Q: What does DFT-PBE give for Al₃In₃Ni₄ (P2/m, no. 10) (+2.4% uniaxial strain along [100])?
A: The a-axis length is 5.296 Å, the cell parameter along the b axis is 4.175 Å, the unit cell dimension c is 7.351 Å, the crystal density is 6.746 g cm⁻³, the mean nearest-neighbour distance is 2.488 Å and the shortest Ni–neighbor distance in the first coordination shell is 2.406 Å.

Task: estimate the DFT-PBE result for RuCoSnAl (P4mm).
Answer: a-axis length 3.100 Å, unit cell dimension c 6.003 Å, crystal density 8.799 g cm⁻³, mean nearest-neighbour distance 2.626 Å, shortest Ru–neighbor distance in the first coordination shell 2.616 Å and maximum distance from Ru to its first-shell neighbors 3.148 Å

Task: estimate the DFT-r2SCAN result for InCdCuO₃ (P3m1, no. 156) (at 10 GPa).
Answer: a-axis length 3.257 Å, unit cell dimension c 7.531 Å, crystal density 8.128 g cm⁻³, mean nearest-neighbour distance 2.173 Å, shortest O–neighbor distance in the first coordination shell 2.107 Å and maximum distance from O to its first-shell neighbors 2.440 Å

Q: What does DFT-PBEsol give for AlIn₃N₃As (P3m1, no. 156)?
A: The a-axis length is 3.539 Å, the unit cell dimension c is 12.26 Å, the crystal density is 6.099 g cm⁻³ and the mean nearest-neighbour distance is 2.124 Å.

Task: estimate the PBE+D3(BJ) result for Ga2TeSe (P-6m2) (at 4 GPa).
Answer: a-axis length 3.844 Å, unit cell dimension c 15.30 Å, crystal density 5.870 g cm⁻³, mean nearest-neighbour distance 2.468 Å, shortest Ga–neighbor distance in the first coordination shell 2.384 Å and maximum distance from Ga to its first-shell neighbors 2.602 Å

Q: What does DFT-PBE give for CuAu-ordered GaAlN2 (P-4m2) (+1% biaxial strain in the (001) plane)?
A: The a-axis length is 3.200 Å, the unit cell dimension c is 4.414 Å, the crystal density is 4.583 g cm⁻³, the mean nearest-neighbour distance is 1.929 Å, the shortest N–neighbor distance in the first coordination shell is 1.913 Å and the maximum distance from N to its first-shell neighbors is 1.975 Å.

Q: What does DFT-r2SCAN give for Nb₂TaAsO₁₀ (Pm, no. 6)?
A: The a-axis length is 3.909 Å, the cell parameter along the b axis is 3.766 Å, the unit cell dimension c is 12.64 Å, the crystal density is 5.369 g cm⁻³, the mean nearest-neighbour distance is 1.828 Å and the interaxial angle β in the conventional cell is 90.04 degrees.

Task: estimate the DFT-PBE result for L10 IrMn (P4/mmm) (-2.4% biaxial strain in the (110) plane).
Answer: a-axis length 2.701 Å, unit cell dimension c 3.524 Å, crystal density 15.97 g cm⁻³, mean nearest-neighbour distance 2.569 Å, shortest Mn–neighbor distance in the first coordination shell 2.569 Å and maximum distance from Mn to its first-shell neighbors 2.701 Å
Experimentally, unstrained IrMn (P4/mmm) has a = 2.726, c = 3.643 Å (diffraction).

Q: What does DFT-PBEsol give for Cu3SbSe4 (I-42m) (+1% biaxial strain in the (001) plane)?
A: The a-axis length is 5.689 Å, the unit cell dimension c is 11.04 Å, the crystal density is 5.840 g cm⁻³, the mean nearest-neighbour distance is 2.413 Å, the shortest Se–neighbor distance in the first coordination shell is 2.381 Å and the maximum distance from Se to its first-shell neighbors is 2.631 Å.
Measurements on unstrained Cu3SbSe4 (I-42m) find a density of 6 g/cm³ (298 K, pycnometric). Measurements on unstrained Cu3SbSe4 (tetragonal, I-42m) find a = 5.654, c = 11.256 Å.

Task: estimate the rev-vdW-DF2 result for YGe2SbTe5 (P3m1) (at 4 GPa).
Answer: a-axis length 4.161 Å, unit cell dimension c 16.79 Å, crystal density 6.553 g cm⁻³, mean nearest-neighbour distance 2.923 Å, shortest Te–neighbor distance in the first coordination shell 2.860 Å and maximum distance from Te to its first-shell neighbors 3.190 Å

Q: What does DFT-PBEsol give for cubic barium metastannate (Pm3̄m, no. 221) (+1% uniaxial strain along [111])?
A: The a-axis length is 4.135 Å, the crystal density is 7.140 g cm⁻³, the mean nearest-neighbour distance is 2.236 Å, the shortest Ba–neighbor distance in the first coordination shell is 2.912 Å, the maximum distance from Ba to its first-shell neighbors is 2.936 Å and the avg. transverse strain εT is -0.236 %.
Experiment gives unstrained BaSnO3 (cubic, Pm-3m) a = 4.117 Å and a density of 7.24 g/cm³ (298 K).

Task: estimate the DFT-PBEsol result for SiGe (Cm).
Answer: a-axis length 14.56 Å, cell parameter along the b axis 3.906 Å, unit cell dimension c 6.755 Å, crystal density 3.932 g cm⁻³, mean nearest-neighbour distance 2.378 Å and interaxial angle β in the conventional cell 117.6 degrees

Task: estimate the DFT-PBE result for SnSi₇C₈ (Cm, no. 8) (-4.5% uniaxial strain along [001]).
Answer: a-axis length 21.41 Å, cell parameter along the b axis 3.191 Å, unit cell dimension c 5.224 Å, crystal density 3.947 g cm⁻³, mean nearest-neighbour distance 1.879 Å and shortest Si–neighbor distance in the first coordination shell 1.805 Å

Task: estimate the DFT-PBEsol result for Ni₂FeO₄ (Fd3̄m, no. 227) (remark: doubtful).
Answer: a-axis length 7.989 Å, crystal density 6.182 g cm⁻³, mean nearest-neighbour distance 1.835 Å, shortest Ni–neighbor distance in the first coordination shell 1.967 Å and maximum distance from Ni to its first-shell neighbors 1.967 Å

Q: What does DFT-PBE give for NbTa₅N₆ (Imm2, no. 44)?
A: The a-axis length is 5.840 Å, the cell parameter along the b axis is 9.063 Å, the unit cell dimension c is 5.233 Å, the crystal density is 12.97 g cm⁻³, the mean nearest-neighbour distance is 2.095 Å and the shortest Nb–neighbor distance in the first coordination shell is 2.062 Å.

Task: estimate the PBE+U result for CoMnLi₁₄O₉ (P3, no. 143).
Answer: a-axis length 5.831 Å and unit cell dimension c 8.056 Å